L12 Pt3Ga by PBE => lattice parameter a 3.941 Å, ρ 17.76 g/cm^3, mean nearest-neighbour (NN) spacing 2.787 Å, mean nearest-neighbour (NN) distance of platinum for a coordination number of 12 2.787 Å; vs experimental value: a = 3.893 Å (L1_2)
tetragonal ordered SrHf0.5Ti0.5O3 (space group I4/m, #87), Bi substitutional on Ti, 1-in-4 replacement by PBEsol => lattice parameter a 5.697 Å, cell length c 8.044 Å, avg. dopant–NN distance (6 neighbors) 2.164 Å, lattice volume change on a per-atom basis 3.504 %
theta-CuGa2, Pt substitutional on Cu, 25% Pt doping, -0.75% biaxial strain in the (001) plane by PBEsol => lattice parameter a 2.788 Å, cell length c 5.850 Å, avg. dopant–NN distance (12 neighbors) 2.679 Å, lattice volume change on a per-atom basis 1.089 %
Sn2GeSe6 (space group P-3m1), Nb substituting for Sn, 1 in 8 by r2SCAN+D3(BJ) => lattice parameter a 3.748 Å, cell length c 18.48 Å, avg. dopant–NN distance (6 neighbors) 2.615 Å, lattice volume change on a per-atom basis -0.527 %
orthorhombic LiSi2N3 (space group Cmc2_1, #36) by r2SCAN => lattice parameter a 9.203 Å, cell parameter along the b axis 5.280 Å, cell length c 4.775 Å; vs experimental value: a = 9.213, b = 5.298, c = 4.78 Å (293 K, powder XRD, on the paper's own axes)
rhombohedral InAlO3 (space group R32, #155), Pb substitutional on In, 1-in-8 replacement by PBEsol => lattice parameter a 5.227 Å, cell length c 13.63 Å, avg. dopant–NN distance (6 neighbors) 2.326 Å, lattice volume change on a per-atom basis 1.500 %
MgAl2O4 (space group R3m), Ge substituting for Al (6-fold site), 12.5% Ge by PBEsol => lattice parameter a 5.759 Å, cell length c 14.21 Å, avg. dopant–NN distance (6 neighbors) 2.059 Å, lattice volume change on a per-atom basis 2.895 %
tetragonal ordered Hf0.5Zr0.5O2 (space group P-4m2, #115) by PBE => lattice parameter a 3.606 Å, cell length c 5.255 Å, ρ 8.112 g/cm^3, mean nearest-neighbour (NN) spacing 2.072 Å, mean nearest-neighbour (NN) distance of zirconium for a coordination number of 4 2.077 Å
tetragonal ordered InP0.5As0.5 (space group P-4m2, #115), Pb substitutional on In, with 12.5% lead by PBEsol => lattice parameter a 4.268 Å, cell length c 6.037 Å, avg. dopant–NN distance (4 neighbors) 2.712 Å, lattice volume change on a per-atom basis 2.878 %
orthorhombic PbTiO3 (space group Cmm2, #35), N substitutional on O (2-fold site), -2.4% (110) epitaxial strain, dopant fraction 1/24 by PBE => lattice parameter a 5.296 Å, cell parameter along the b axis 5.505 Å, cell length c 4.637 Å, avg. dopant–NN distance (2 neighbors) 2.015 Å, lattice volume change on a per-atom basis 0.176 %
cubic CuTe (space group Fm-3m, #225) by PBEsol => lattice parameter a 5.392 Å, ρ 8.100 g/cm^3, mean nearest-neighbour (NN) spacing 2.696 Å, shortest interatomic contact 2.696 Å; vs experimental value: CuTe (orthorhombic, Pmmn): density = 7.09 g/cm³ (298 K)
tetragonal ordered Mg0.25Cd0.25Hg0.25Zn0.25Te (space group I-4, #82) by LDA => lattice parameter a 6.306 Å, cell length c 12.64 Å
R8 Si (space group R-3), As substituting for Si (site 2 of 2), 1 in 32 by PBE => lattice parameter a 9.491 Å, cell length c 5.670 Å, avg. dopant–NN distance (4 neighbors) 2.478 Å, lattice volume change on a per-atom basis 0.748 %
SiC (space group C2) by PBE => lattice parameter a 4.286 Å, cell parameter along the b axis 14.11 Å, cell length c 2.939 Å
triclinic ordered Si0.5Ge0.5 (space group P1, #1) by PBEsol => lattice parameter a 5.166 Å, cell parameter along the b axis 7.569 Å, cell length c 14.57 Å
Al (space group Fm-3m) by PBEsol => lattice parameter a 4.016 Å; vs experimental value: a = 4.05 Å (fcc, 298 K, X-ray diffraction)